Computed values

compound  symmetry  theory  result  experiment
FeReF6  No. 2  r2SCAN+U  formation energy -2.4 eV/atom  -
lithium hexafluorobismuthate  No. 148  HSE06  computed least direct gap 5.23 eV  -
Gd2CoAlO6  P21/c  PBE  density 7.72 g/cm³; energy above competing phases 29 meV/atom; cohesive energy 6.18 eV/atom  -
bismuth zinc titanate  No. 99  HSE06+D3  computed band gap 2.6 eV  -
MnNbWO6  P42nm  r2SCAN+U  net magnetic moment 0.0 μB/atom  -
CdIn2Te2Se2  No. 5  HSE06  computed band gap 1.6 eV  -
Sr2LaBiO6  P21/c  PBE  volume 16 Å³/atom  -
cadmium(II) oxalate  No. 141  HSE06  computed band gap 6.4 eV  -
AgLaF4  I4/mcm  r²SCAN  formation energy -3.3 eV/atom  -
Ra2AcBiO6  No. 4  HSE06  computed band gap 3.4 eV  -
diarsenic pentoxide  No. 15  r²SCAN  volume 11 Å³/atom  As2O5 (P212121): volume 12.07 Å³/atom (diffraction)
double perovskite Cs2KBiF6  -  HSE06  computed band gap 6.3 eV  -